sodium wolframate (Na$_{2}$WO$_{4}$) (space group Fd$\bar{3}$m)
functional: r2SCAN shifted to the HSE06 gap
long-wavelength refractive index: 1.79
high-frequency dielectric constant: 3.22
n(589 nm): 1.82
ν$_{d}$: 40
direct absorption onset at α = 1 μm⁻¹: 6.76 eV
theoretical absorption onset relative to the band gap: 0.00 eV
expt.: refractive index 1.679 (powder, at 589 nm, grain immersion)

CaNi$_{2}$O$_{4}$ (space group C2/m)
functional: r2SCAN+U shifted to the HSE06 gap
long-wavelength refractive index: 2.40
high-frequency dielectric constant: 5.75
n(589 nm): 2.76
long-wavelength birefringence: 0.104
Δn at 589 nm: 0.333
direct absorption onset at α = 1 μm⁻¹: 2.01 eV

C8H19N2O2PS2 (space group P-1)
functional: r2SCAN+rVV10 shifted to the HSE06 gap
long-wavelength refractive index: 1.68
high-frequency dielectric constant: 2.83
n(589 nm): 1.71
long-wavelength birefringence: 0.138
Δn at 589 nm: 0.157
ν$_{d}$: 36

K$_{2}$HgSe (space group Fm$\bar{3}$m)
functional: r2SCAN+rVV10 shifted to the HSE06 gap
long-wavelength refractive index: 2.43
high-frequency dielectric constant: 5.91
n(589 nm): 2.80
direct absorption onset at α = 1 μm⁻¹: 2.60 eV
theoretical absorption onset relative to the band gap: 0.11 eV
direct absorption onset at α = 10 μm⁻¹: 2.89 eV